crystal, symmetry, system, method, remark, result, experiment
Ti2NiCu, "P2_1/m, monoclinic", under uniaxial strain of +0.75% in the [001] direction, EAM (force field), -, E(ε) − E(0) 0.175 meV atom⁻¹; uniaxial stress σ (positive in tension) 0.527 GPa, -
Co3PdSi4, "R3, rhombohedral", +2% isotropic strain within the (10-10) plane, PBE, doubtful, mean in-plane stress σ_∥ (positive = tensile) 6.046 GPa, -
ZrSn2PtSe8, "C2/m, monoclinic", -, PBEsol, -, volume per atom 25.2 Å³/atom, -
GeSSe, "Cc, monoclinic", under uniaxial strain of -3% in the [001] direction, GW (G0W0 from PBE), -, computed minimum direct band gap 3.118 eV, -
ordered GaSe0.75S0.25, "P3m1, trigonal", -, PBE+D3(BJ), doubtful, calculated density 4.768 g cm⁻³; unit cell dimension c 15.76 Å, -
NiBrI, "R3m, rhombohedral", -1.5% isotropic strain within the (0001) plane, PBE, -, net magnetic moment μ 0.00 μ_B/atom, -
β-tridymite SiO2, "P6_3/mmc, hexagonal", -1% isotropic strain within the (11-20) plane, PBE+D4, -, average electron effective mass 0.58 m_e, "SiO2 (amorphous): electron mass 0.5 m_e (film, tunnelling effective mass, thermally grown thin oxide, Fowler-Nordheim tunnelling)"
CsSr2AsCl2, P-6m2, -, PBE, -, average electron effective mass 0.29 m_e, -
KNaInHg, "P4/nmm, tetragonal", -, PW91, -, computed band gap 0.00 eV, -
Al4P2AsSb, P-42m, -, PBE, without LO-TO splitting, highest-frequency Γ mode without LO–TO splitting 390 cm^-1, -
In2PAs, R3m, -, PET-OMAD-S (machine-learned potential), without LO-TO splitting, highest-frequency Γ mode without LO–TO splitting 304 cm^-1, -
SrSnS3, P63mc, -, MACE-MPA-0 (machine-learned potential), -, min. optical phonon freq. at Γ (imag. as negative) -108.9 cm^-1, -
AgCuAu2Sn2, "Immm, orthorhombic", -, vdW-DF-cx, doubtful: it relaxed to a cell whose proportions differ from the given one's by over 8%, average DOS within approximately ±0.2 eV of the Fermi level 0.321 states/eV per atom, -
kyawthuite (BiSbO4), -, -1% isotropic strain within the (001) plane, PBEsol, without LO-TO splitting, highest-frequency Γ mode without LO–TO splitting 756 cm^-1, "unstrained BiSbO4 (C2/c): highest zone-centre phonon 783 cm⁻¹ (powder, Raman)"
PdAuAl4, "R-3m, rhombohedral", P = 10 GPa, PBEsol, -, average DOS within approximately ±0.2 eV of the Fermi level 0.329 states/eV per atom, -
Mg2CeCu9, "P6_3/mmc, hexagonal", -2% isotropic strain within the (11-20) plane, LDA, -, length of lattice vector a 4.852 Å; unit cell dimension c 15.42 Å; calculated density 7.885 g cm⁻³; nearest-neighbor distance averaged over all atoms 2.466 Å; minimum first-shell distance around Ce 2.783 Å; longest Ce bond length in the first coordination shell 3.368 Å, "unstrained Mg2CeCu9 (hexagonal, ordered CeNi3-derived, P63/mmc): a = 5.05, c = 16.29 Å (300 K, powder x-ray diffraction)"